When CsRbSnI6 (space group P42/mmc) is calculated with PBE (remark: doubtful: it includes the strain energy of another functional's geometry), the energy difference ΔE with respect to the F-43m ordered configuration is -0.198 meV per atom. When NbW2MoSe8 (space group P-6m2, no. 187) is calculated with GFN1-xTB (tight binding), the average volume per atom is 18.8 Å³/atom. We ran rigid-ion Morse (force field) on ordered Ge0.5Sn0.5O2 (space group Cmmm, no. 65) and found that its average volume per atom is 10.6 Å³/atom. When ordered Ge0.75Si0.25O2 (space group P2, no. 3) (+4.5% uniaxial strain along [100]) is calculated with PBE, the cell parameter a is 4.503 Å, the lattice parameter b is 5.272 Å, the c lattice constant is 4.714 Å, the ρ_calc is 5.551 g/cm^3, the ⟨dNN⟩ is 1.851 Å and the shortest Si nearest-neighbour distance is 1.805 Å. When ordered GaP0.2As0.8 (space group R3m, no. 160) (+1% biaxial strain in the (0001) plane) is calculated with PET-OMat-S (machine-learned potential), the energy relative to the unstrained structure is 2.156 meV per atom and the mean in-plane normal stress in the tension-positive convention is 1.432 GPa. When Pb2LaTaO6 (space group P4/mmm, no. 123) is calculated with r2SCAN, the electron effective mass m* is 0.28 mₑ. We ran SCAN on InAuSb2 (space group P3m1, no. 156) and found that its mean density of states in a window of roughly ±0.2 eV centred on EF is 0.514 states/eV per atom and its average Fermi velocity is 6.770 10⁵ m/s. When Pb3HgTaP4 (space group P-43m) (at 8 GPa) is calculated with WC, the mean density of states in a window of roughly ±0.2 eV centred on EF is 0.427 states/eV per atom. We ran SevenNet-0 (machine-learned potential) on Pd2NiPtGe4 (space group Pm, no. 6) (-2.4% biaxial strain in the (001) plane) and found that its average volume per atom is 15.7 Å³/atom. When LiCaAgAl (space group F-43m, no. 216) (at 2.5 GPa) is calculated with PBEsol, the lowest ω_opt(Γ) (< 0 if imaginary) is 126.7 1/cm. We ran PBE on CuMnO2 (space group P-1, no. 2) (at 1.5 GPa) and found that its average volume per atom is 11.6 Å³/atom. Experimentally, CuMnO2 (C2/m) at ambient pressure has a volume of 11.38 Å³/atom (diffraction). We ran PBEsol on ordered Sn0.25Ge0.75S0.25Se0.75 (space group Pmm2, no. 25) and found that its maximum first-shell Se–neighbour separation r_max is 3.086 Å. We ran MACE-MPA-0 (machine-learned potential) on PdPtI4 (space group Pc, no. 7) (remark: without LO-TO splitting) and found that its top zone-centre optical mode is 188 1/cm. We ran PBE+U on Ca3TbNiO6 (space group R-3c, no. 167) and found that its average volume per atom is 12.8 Å³/atom. We ran PET-OMAD-S+D3(BJ) (machine-learned potential) on ordered Hf0.5Zr0.5O2 (space group Cmmm, no. 65) (+1% uniaxial strain along [001]) and found that its energy relative to the unstrained structure is 1.328 meV per atom and its axial stress under uniaxial loading (tensile positive) is 3.474 GPa. When ordered Ta0.5Nb0.5WAs4 (space group Cm, no. 8) (-1% biaxial strain in the (100) plane) is calculated with PET-MAD-S 1.6 (machine-learned potential), the energy relative to the unstrained structure is 2.564 meV per atom and the mean in-plane normal stress in the tension-positive convention is -2.332 GPa.